DFT results

According to TPSS, Sn<sub>3</sub>SiGe<sub>5</sub>C<sub>9</sub> (space group P31m) has a theoretical band gap of 1.1 eV.
At the DFT (r2SCAN) level, HfZrCO(11-20) (space group R3m) (t<sub>film</sub> = 8.1 Å) shows a theoretical band gap of 0.0 eV.
According to DFT (PBEsol), YCo<sub>2</sub>Ge<sub>2</sub>(100) (space group I4/mmm) (t<sub>film</sub> = 5.9 Å) has a theoretical band gap of 0.0 eV.
According to HSE06@PBE, HfSSe (space group P3m1) has a theoretical band gap of 1.4 eV.
According to r2SCAN0, BiSbTe<sub>3</sub> (space group P2/m) has a theoretical band gap of 1.3 eV.
At the DFT (PBEsol) level, GeSi<sub>5</sub> (space group Imm2) shows a theoretical band gap of 0.5 eV.
According to hybrid DFT (HSE06), TlAlPAs(11-20) (space group P3m1) (t<sub>film</sub> = 8.2 Å) has a theoretical band gap of 1.6 eV.
According to HSE06@PBE, ordered Ga<sub>0.75</sub>In<sub>0.25</sub>N(010) (space group Cm) (t<sub>film</sub> = 8.3 Å) has a theoretical band gap of 2.1 eV. As measured, Ga0.75In0.25N (alloy, P63mc) has a band gap of 2.55 eV (film, 105 nm, 295 K, optical transmission).
According to DFT (PBE), the (0001) surface of ilmenite-type LiNbO3 (space group R-3) (4.7 Å film) has a theoretical band gap of 4.1 eV. Experimentally, LiNbO3 (R3c) has an optical gap of 3.9 eV (single crystal, 298 K, approximate, absorption edge near 320 nm, undoped, unreduced).
At the DFT (PBEsol) level, Si3Ge2Sn (space group Imm2) shows a theoretical band gap of 0.2 eV.
According to revPBE, GeSi<sub>4</sub>C(010) (space group Imm2) (t<sub>film</sub> = 5.5 Å) has a theoretical band gap of 0.0 eV.
According to DFT (r2SCAN), Zr2CN (space group R-3m) has a theoretical band gap of 0.0 eV.
According to DFT (LDA), a (11-20) film of InGaAlAs3 (about 8 Å thick (on the ordered crystal's own axes), with N for the outermost As) has a theoretical band gap of 0.9 eV.
At the rSCAN level, ScInTa<sub>2</sub>O<sub>8</sub> (space group Cm) shows a theoretical band gap of 3.5 eV.
At the DFT (r2SCAN) level, ordered Cd<sub>0.5</sub>Hg<sub>0.5</sub>S(100) (space group Pmn2<sub>1</sub>) (t<sub>film</sub> = 8.5 Å) shows a theoretical band gap of 1.7 eV.
At the DFT (PBE) level, La<sub>4</sub>N<sub>3</sub>HF<sub>2</sub> (space group Pm) shows a theoretical band gap of 1.4 eV.
According to DFT (PBE), ordered GaSb<sub>0.25</sub>P<sub>0.75</sub> (space group P-43m) has a theoretical band gap of 0.3 eV.
At the PW91 level, alpha-RbC<sub>2</sub>N<sub>3</sub> shows a theoretical band gap of 4.7 eV.
At the DFT (PBEsol) level, ordered Ge<sub>0.5</sub>Si<sub>0.5</sub>O<sub>2</sub>(001) (space group P2<sub>1</sub>) (t<sub>film</sub> = 21.1 Å) shows a theoretical band gap of 2.8 eV.
According to DFT (LDA), an atomically thin sheet of Bi<sub>2</sub>Te<sub>2</sub>Se (space group R-3m) (layer count 2) has a theoretical band gap of 0.4 eV. Experimentally, Bi2Te2Se (R-3m) has a band gap of 0.3 eV (n-type).
At the DFT (PBEsol) level, MnRuP<sub>2</sub>(100) (space group Pmn2<sub>1</sub>) (t<sub>film</sub> = 8.9 Å) (remark: doubtful) shows a theoretical band gap of 0.0 eV.
At the DFT (PBE) level, wurtzite gallium monophosphide (space group P6<sub>3</sub>mc) shows a theoretical band gap of 1.3 eV. Measurements on GaP (P63mc) find a band gap of 2.19 eV (nanostructure, film, 10 K, photoluminescence excitation).
At the HSE06@PBE level, ordered Ge<sub>0.5</sub>Sn<sub>1.5</sub>SiN<sub>4</sub> (space group Pm) shows a theoretical band gap of 2.7 eV.
According to hybrid DFT (HSE06), ordered In<sub>0.4</sub>Al<sub>0.6</sub>P (space group Imm2) has a theoretical band gap of 1.9 eV.
At the HSEsol level, AlInO3 (space group R3c) shows a theoretical band gap of 3.8 eV.
At the PBE0@PBE level, the (110) surface of zinc-blende GaN (space group F-43m) (4.8 Å film) shows a theoretical band gap of 3.1 eV. As measured, bulk GaN (zincblende, F-43m) has a band gap of 3.3 eV (low temperature).
According to DFT (PBEsol), InGaAlSb<sub>3</sub>(010) (space group Imm2) (t<sub>film</sub> = 6.7 Å) has a theoretical band gap of 0.0 eV.
According to DFT (PBEsol), a (111)-oriented slab of nickel disilicide (about 9 Å thick, with platinum in place of the outermost silicon) has a theoretical band gap of 0.0 eV.
At the DFT (LDA) level, ilmenite cadmium metatitanate (space group R-3) shows a theoretical band gap of 3.0 eV. When CdTiO3 (R-3) is measured, the band gap is 3.98 eV (film, 125.07 nm, UV-Vis transmission).
According to DFT (PBEsol), β-lithium metagallate(100) (t<sub>film</sub> = 13.5 Å) has a theoretical band gap of 2.0 eV. Experiment gives bulk LiGaO2 (orthorhombic, Pna21) a band gap of 5.6 eV.
According to hybrid DFT (HSE06), ordered Mg<sub>0.5</sub>Zn<sub>0.5</sub>Se(11-20) (space group P3m1) (t<sub>film</sub> = 4.1 Å) has a theoretical band gap of 3.9 eV.
According to DFT (LDA), B2 AuMg(110) (t<sub>film</sub> = 9.2 Å) has a theoretical band gap of 0.0 eV.